{"formula": "La₂Ag₃CuAl₄", "sg": "No. 21", "case": "substitutional barium on the lanthanum site, site fraction 1/6", "xc": "r²SCAN-L", "DOS near E_F (about ±0.4 eV) [states/eV per atom]": 0.604}
{"formula": "BaCaLa", "sg": "No. 129", "case": "(100) surface, 5.9 Å thick film", "xc": "r²SCAN+SOC", "workfunction [eV]": 2.60}
{"formula": "ordered Mg₀.₅Zn₀.₅Rh", "sg": "No. 123", "case": "neutral magnesium-on-zinc antisite, 32-atom supercell, referenced to the pure elements", "xc": "DFT-PBEsol", "E_form [eV]": 0.02}
{"formula": "barite-type BaCrO₄", "case": "(100) surface, 13.5 Å thick film", "xc": "hybrid DFT (HSE06)", "γ_surf [J/m^2]": 0.45}
{"formula": "Ga4NP2As", "sg": "Pmm2", "case": "neutral P-on-N antisite, 32-atom cell", "xc": "DFT (r2SCAN)", "mean outward relaxation of the nearest neighbours around the defect [Å]": 0.276, "greatest distance moved by any host atom [Å]": 0.304}
{"formula": "NbMoS₄", "sg": "No. 8", "xc": "r²SCAN+D3(BJ)", "DOS near E_F (about ±0.2 eV) [states/eV per atom]": 0.460}
{"formula": "SrMgZnCuSi₂", "sg": "No. 12", "xc": "DFT-PBEsol", "formation energy per atom [eV per atom]": -0.30}
{"formula": "NbW₂Mo", "case": "(010)-cut slab, film thickness ~9 Å, plane indexed on the ordered lattice, Co replacing the outermost Mo atoms", "xc": "DFT-PBEsol", "mean NN distance [Å]": 2.605, "out-of-plane distance between the outermost atoms [Å]": 6.721, "d_NN between a substituted site and the rest of the film [Å]": 2.478}
{"formula": "anti-CdI2-type Ti2O", "sg": "P-3m1", "case": "P substituting for O, 1 in 9", "xc": "DFT (LDA)", "DOS near E_F (about ±0.4 eV) [states/eV per atom]": 0.529}
{"formula": "ordered Pt₂AgSe₁.₅S₁.₅", "sg": "No. 156", "xc": "TPSS", "remark": "doubtful: it includes the strain energy of another functional's geometry", "formation energy per atom [eV per atom]": -0.22}
{"formula": "Zr2TiMoZn2", "sg": "Cmmm", "xc": "SevenNet-0 (machine-learned potential)", "S-wave velocity of the polycrystalline material [km/s]": 1.682, "elastic-constant Debye temperature T_D [K]": 218.1}
{"formula": "Ga₅Al₂P₅As₂", "sg": "No. 8", "case": "neutral vacant gallium site (site 5 of 5), 28-atom supercell, referenced to the pure elements", "xc": "hybrid DFT (HSE06)", "remark": "doubtful: it includes the strain energy of another functional's geometry", "E_form [eV]": 5.44}
{"formula": "L12 YPd₃", "case": "(111) surface, 4.7 Å thick film", "xc": "hybrid DFT (HSE06)", "DOS near E_F (about ±0.2 eV) [states/eV per atom]": 0.369}
{"formula": "AgTeI", "sg": "C2/m", "case": "(100) surface, 10.9 Å film", "xc": "HISS+SOC", "remark": "doubtful: it includes the strain energy of another functional's geometry", "γ_surf [J/m^2]": 0.06}
{"formula": "Sc4TiIn5", "sg": "P4/mmm", "case": "(110) surface, 8.8 Å film", "xc": "HISS", "remark": "doubtful", "workfunction [eV]": 3.93}
{"formula": "CsMg3CdAs3", "sg": "Pmm2", "case": "neutral Cd vacancy, 32-atom cell, from the pure elements", "xc": "DFT-PBEsol", "E_form [eV]": 2.10}
{"formula": "PbO", "sg": "No. 87", "xc": "vdW-DF3-opt2", "theoretical max. energy gap near E_F [eV]": 1.084, "theoretical HOMO-LUMO gap [eV]": 1.084, "experiment": "PbO (tetragonal alpha-PbO, P4/nmm): band gap = 1.9 eV (optical measurement)"}
{"formula": "In₃AlN₃P", "sg": "No. 156", "case": "(112̄0) surface, 3.5 Å thick film", "xc": "DFT (r2SCAN)", "mean NN distance [Å]": 2.004, "separation of the film's two opposite outermost atomic planes [Å]": 3.294, "shortest interatomic distance d_min [Å]": 1.787}
{"formula": "CaNiRuGe₂", "sg": "No. 119", "case": "(100) surface, 8.0 Å thick film", "xc": "r²SCAN+rVV10", "workfunction [eV]": 4.22}
{"formula": "ordered Mg₀.₅Zn₀.₅Sc₂O₄", "sg": "No. 160", "case": "substitutional indium on the zinc site, site fraction 1/4", "xc": "DFT-PBEsol", "net spin magnetisation per cell [μB]": 0.926, "max. atomic spin moment m_s [μB]": 0.144}
{"formula": "Hf₃PtS₄Te₄", "sg": "No. 10", "case": "2D sheet, 1 ML", "xc": "r²SCAN+D3(BJ)-ATM", "DOS near E_F (about ±0.2 eV) [states/eV per atom]": 0.278}
{"formula": "Sc₂RuZn₄", "sg": "No. 129", "case": "substitutional cadmium on the zinc site, site fraction 1/16", "xc": "BEEF-vdW", "remark": "doubtful: it includes the strain energy of another functional's geometry", "substitution energy [eV]": 0.59}
{"formula": "AuCu3Sn2Bi2", "sg": "P3m1", "case": "(11-20) surface, 8.6 Å film", "xc": "DFT-PBEsol", "workfunction [eV]": 4.47}
{"formula": "Y₈SiBi₃Te₄", "sg": "No. 166", "xc": "MS-PBEl", "DOS near E_F (about ±0.4 eV) [states/eV per atom]": 0.349}